compound & symmetry & case & method & cell volume per atom [A^3/atom] & lab value \\
\hline
Se & P3$_1$21, No. 152 & uniaxial strain ∥ [0001]: +2% & PBE+D3 & 25.7 & unstrained Se (P3221): volume 27.10 Å³/atom (diffraction) \\